## monoclinic PtIrMo4Nb2 (space group Pm, no. 6), uniaxial strain ε = +0.8% along [010]
PW91 results
average DOS within approximately ±0.2 eV of the Fermi level: 1.177 states/eV per atom
strain energy Es: 1.276 meV atom⁻¹
axial stress under uniaxial loading (tensile positive): 3.107 GPa

## Sc3C2F (space group P-3m1)
WC results
cell volume per atom: 12.8 Å3/atom

## cubic SnAgCu2 (space group Fm-3m, no. 225)
SCAN results
average DOS within approximately ±0.2 eV of the Fermi level: 0.209 states/eV per atom
mean Fermi speed: 12.83 10⁵ m/s

## ScZnAlO4 (space group R3m), +2% biaxial strain in the (0001) plane
PET-OMAD-S (machine-learned potential) results
cell volume per atom: 11.0 Å3/atom

## tetragonal SnMg2SiN4 (space group I-4, no. 82)
DFT (PBEsol) results
C13: 131.2 GPa
C33: 185.5 GPa
C44: 124.2 GPa
Voigt-Reuss-Hill Poisson ratio ν_VRH: 0.284
longitudinal sound velocity vl (polycrystalline): 7.712 km/s
aggregate shear-wave velocity VS: 4.233 km/s

## FeGa3 (space group P42/mnm), +2% biaxial strain in the (001) plane
DFT (r2SCAN) results
cell volume per atom: 15.8 Å3/atom
lab value: unstrained FeGa3 (P42/mnm): volume 16.07 Å³/atom (diffraction)

## tetragonal copper dialuminide (CuAl2) (space group I4/mmm, no. 139)
DFT (PBE) results
formation energy: -0.09 eV atom⁻¹
lab value: CuAl2 (θ, I4/mcm): formation enthalpy -40.2 kJ/mol

## monoclinic AlIn5Sb6 (space group Cm, no. 8)
DFT (PBEsol) results
mass per unit volume: 5.472 g cm⁻³
⟨dNN⟩: 2.769 Å
unit-cell parameter a: 15.14 Å
b-axis lattice constant: 4.568 Å
lattice parameter c: 12.92 Å
conventional unit cell angle β: 115.2 degrees

## tetragonal ZnSn2CdO4 (space group P4mm, no. 99), under 1.5 GPa pressure
DFT-LDA results
calculated bandgap: 0.30 eV

## hexagonal-diamond germanium (space group P6_3/mmc, no. 194), under 3 GPa pressure
hybrid DFT (HSE06) results
calculated bandgap: 0.43 eV

## MoTa2NbC4 (space group Pmm2), at 5 GPa
DFT-LDA results
cell volume per atom: 10.8 Å3/atom

## AuAg9In2 (space group Cmmm), +1.6% uniaxial strain along [100]
r2SCAN+rVV10 results
average DOS within approximately ±0.4 eV of the Fermi level: 0.283 states/eV per atom

## monoclinic Zn2GeSiN4 (space group Pc, no. 7), uniaxial strain ε = -1.5% along [001]
DFT-LDA results
calculated lowest direct bandgap: 2.774 eV

## Ta2InSnS4 (space group P-6m2)
DFT (PBEsol) results
mass per unit volume: 7.366 g cm⁻³
⟨dNN⟩: 2.540 Å
unit-cell parameter a: 3.285 Å
lattice parameter c: 34.92 Å
mean distance between the indium site and the 2 closest atoms: 2.827 Å

## SnPbO2, two-dimensional structure, uniaxial ε = +0.75% along the shortest lattice translation
DFT-LDA results
remark: doubtful
ionization energy: 5.74 eV

## orthorhombic AlGaNSb (space group Pmm2, no. 25)
SevenNet-0 (machine-learned potential) results
remark: doubtful: it relaxed to a cell whose proportions differ from the given one's by over 8%; without LO-TO splitting
highest Γ-point phonon frequency: 622 cm^-1

## cubic TiSnBa2O6 (space group Fm-3m, no. 225), (001)-plane biaxial strain: -2%
DFT (PBE) results
cell volume per atom: 13.4 Å3/atom

## cubic AlMn3C (space group Pm-3m, no. 221), under 2.5 GPa pressure
DFT (PBE) results
average DOS within approximately ±0.2 eV of the Fermi level: 0.754 states/eV per atom
spin polarisation of the electronic states near the Fermi level: -41.56 %
largest on-site spin moment: 1.210 μ_B
lab value: AlMn3C (perovskite type, Pm-3m) at ambient pressure: ordered moment 1.25 μB (for Mn)

## KScHf2O6 (space group Amm2)
hybrid DFT (HSE06) results
calculated lowest direct bandgap: 5.505 eV

## stannite HgCu2SiTe4
DFT-LDA results
cell volume per atom: 26.7 Å3/atom

## monoclinic Mo3WS5Se3 (space group Pm, no. 6), +3% [010] uniaxial strain, lateral dimensions fixed
PBE+D3(BJ) results
remark: without LO-TO splitting
highest Γ-point phonon frequency: 431 cm^-1

## tetragonal NiLiTlF4 (space group I4mm, no. 107)
DFT (PBEsol) results
mass per unit volume: 5.409 g cm⁻³
⟨dNN⟩: 2.051 Å
unit-cell parameter a: 3.944 Å
lattice parameter c: 13.66 Å
mean distance between the lithium site and the 9 closest atoms: 2.562 Å

## orthorhombic Fe4Tb3Si4 (space group Immm, no. 71)
DFT (PBE) results
unit-cell parameter a: 4.105 Å
b-axis lattice constant: 6.599 Å
lattice parameter c: 13.37 Å

## body-centered cubic silver
PET-MAD-S 1.6 (machine-learned potential) results
cell volume per atom: 17.6 Å3/atom
lab value: Ag (Fm-3m): volume 16.87 Å³/atom (diffraction)